Crystal  Symmetry  lab value  Theory  Remark  Result
ZrNi2Sn  P63/mmc  ZrNi2Sn (Fm-3m): Debye temperature 318 K (calorimetric, low-temperature specific heat)  GGA-PBEsol  -  C33 245.5 GPa; C44 72.04 GPa; Poisson's ratio ν_H in the Hill approximation 0.308; v_L (polycrystal) 5.429 km s⁻¹; S-wave velocity of the polycrystalline material 2.861 km s⁻¹; Debye characteristic temperature from elastic data 381.5 K
tetragonal Pd2CoFeP2  No. 115  -  r²SCAN  -  C33 371.6 GPa; C44 38.95 GPa; Poisson's ratio ν_H in the Hill approximation 0.347; v_L (polycrystal) 5.689 km s⁻¹; S-wave velocity of the polycrystalline material 2.752 km s⁻¹; Debye characteristic temperature from elastic data 396.7 K
hexagonal Cu2Ca2PAs  No. 187  -  GGA-PBEsol  -  C33 90.98 GPa; C44 42.40 GPa; Poisson's ratio ν_H in the Hill approximation 0.226; v_L (polycrystal) 5.546 km s⁻¹; S-wave velocity of the polycrystalline material 3.299 km s⁻¹; Debye characteristic temperature from elastic data 410.6 K
Sc5FeZn4  P4/mmm  -  GGA-PBEsol  -  C33 118.9 GPa; C44 62.26 GPa; Poisson's ratio ν_H in the Hill approximation 0.283; v_L (polycrystal) 5.406 km s⁻¹; S-wave velocity of the polycrystalline material 2.972 km s⁻¹; Debye characteristic temperature from elastic data 381.7 K
tetragonal InHgCl  No. 139  -  rVV10  -  C33 31.16 GPa; C44 5.32 GPa; Poisson's ratio ν_H in the Hill approximation 0.369
Sc2SnN  P63/mmc  -  GGA-PBEsol  -  C33 230.0 GPa; C44 75.54 GPa; Poisson's ratio ν_H in the Hill approximation 0.221; v_L (polycrystal) 6.332 km s⁻¹; S-wave velocity of the polycrystalline material 3.789 km s⁻¹; Debye characteristic temperature from elastic data 490.1 K
tetragonal GaIn4Pt  No. 123  -  r²SCAN  -  C33 89.83 GPa; C44 27.89 GPa; Poisson's ratio ν_H in the Hill approximation 0.350; v_L (polycrystal) 3.392 km s⁻¹; S-wave velocity of the polycrystalline material 1.628 km s⁻¹; Debye characteristic temperature from elastic data 191.4 K
rhombohedral Cd2CsBO3Cl2  No. 155  -  PBEsol+D3  -  C33 17.12 GPa; C44 3.13 GPa; highest phonon frequency at q = 0 for the cell used in the calculation 1242 cm^-1; Poisson's ratio ν_H in the Hill approximation 0.368; v_L (polycrystal) 3.109 km s⁻¹; S-wave velocity of the polycrystalline material 1.419 km s⁻¹
tetragonal Al3AgNi2  No. 123  -  r²SCAN  -  C33 153.0 GPa; C44 85.23 GPa; Poisson's ratio ν_H in the Hill approximation 0.312; v_L (polycrystal) 5.900 km s⁻¹; S-wave velocity of the polycrystalline material 3.083 km s⁻¹; Debye characteristic temperature from elastic data 434.4 K
tetragonal CoMn8  No. 139  -  r²SCAN  not the ground state; doubtful  C33 406.2 GPa; C44 190.8 GPa; Poisson's ratio ν_H in the Hill approximation 0.314; v_L (polycrystal) 7.380 km s⁻¹; S-wave velocity of the polycrystalline material 3.839 km s⁻¹; Debye characteristic temperature from elastic data 586.4 K
rhombohedral YCaAsS  No. 160  -  HSE  -  C33 112.8 GPa; C44 49.49 GPa; Poisson's ratio ν_H in the Hill approximation 0.216; v_L (polycrystal) 5.583 km s⁻¹; S-wave velocity of the polycrystalline material 3.359 km s⁻¹; Debye characteristic temperature from elastic data 382.2 K
tetragonal SnLa4Se3  No. 139  -  GGA-PBEsol  -  C33 174.0 GPa; C44 19.45 GPa; Poisson's ratio ν_H in the Hill approximation 0.278; v_L (polycrystal) 4.194 km s⁻¹; S-wave velocity of the polycrystalline material 2.326 km s⁻¹; Debye characteristic temperature from elastic data 251.0 K